DFT results

TaMoC2 (space group P4/mmm, #123) was studied in DFT (PBEsol), where its compression modulus equals 350 GPa.
Measurements on ScN (Fm-3m) find a bulk modulus of 221 GPa (powder, synchrotron XRD in a diamond anvil cell to 53.9 GPa). ScN (space group Fm-3m, #225) (at the lattice parameters of TiN) was studied in DFT (LDA), where its compression modulus equals 446 GPa.
As measured, HgTe (F-43m) has a bulk modulus of 45.5 GPa. Within DFT (PBEsol), wurtzite HgTe (input structure: wurtzite (B4)) is found to have a compression modulus of 42 GPa.
Ti8Si7Ge (space group Fmmm, #69) was studied in PET-MAD-S 1.6 (machine-learned potential), where its compression modulus equals 132 GPa.
Within CHGNet 0.3.0 (machine-learned potential), Ca2SbVO6 (space group P21/c, #14) is found to have a compression modulus of 131 GPa.
Cu4S2SeTe (space group P3m1) was studied in PET-MAD-S 1.6 (machine-learned potential), where its compression modulus equals 79 GPa.
In experiments on BN (P63mc), the bulk modulus is 375 GPa (wurtzite). w-BN (space group P63mc, #186) was studied in DFT (PBEsol), where its compression modulus equals 387 GPa.
Within DFT (r2SCAN), Ga5AlAs5Sb (space group P3m1, #156) is found to have a compression modulus of 69 GPa.
Within rigid-ion Morse (force field), MgZn6O7 (space group Cm, #8) is found to have a compression modulus of 147 GPa.
Within PBE+D3(BJ), In3P2Sb (space group Imm2) is found to have a compression modulus of 55 GPa.
VSiC2 (space group P3m1, #156) was studied in PET-MAD-S 1.6 (machine-learned potential), where its compression modulus equals 214 GPa.
Within PET-OMat-S (machine-learned potential), L12 Ni3Au is found to have a compression modulus of 186 GPa.
Pb2SnTiO6 (space group I4mm, #107) was studied in MACE-MPA-0 (machine-learned potential), where its compression modulus equals 76 GPa.
Al3Ga3P2As4 (space group Cm, #8) was studied in PET-OMat-S (machine-learned potential), where its compression modulus equals 68 GPa.
Within PET-OMat-S (machine-learned potential), NaAuCl2 (space group P4/mmm, #123) is found to have a compression modulus of 36 GPa.
Within PET-OMat-S (machine-learned potential), HfZrTiN3 (space group P3m1) is found to have a compression modulus of 244 GPa.
Within vdW-DF-cx, HgCd2S2Se (space group P3m1, #156) is found to have a compression modulus of 55 GPa.
InGaAlP3 (space group P3m1, #156) was studied in PET-MAD-S 1.6 (machine-learned potential), where its compression modulus equals 74 GPa.
Within PET-OMat-S (machine-learned potential), In3Ga (space group Cmmm, #65) is found to have a compression modulus of 41 GPa.
TaNbW2 (space group C2/m, #12) was studied in PET-OMat-S (machine-learned potential), where its compression modulus equals 234 GPa.
Within PET-OMat-S (machine-learned potential), Ti3VO8 (space group Cm) is found to have a compression modulus of 165 GPa.
MgCo3O4 (space group Pm, #6) was studied in SevenNet-l3i5 (machine-learned potential), where its compression modulus equals 114 GPa.
Within PET-OMat-S (machine-learned potential), La3AlC (space group Pm-3m) is found to have a compression modulus of 53 GPa.
Zr4Ti3N7 (space group C2/m) was studied in MACE-MPA-0 (machine-learned potential), where its compression modulus equals 251 GPa.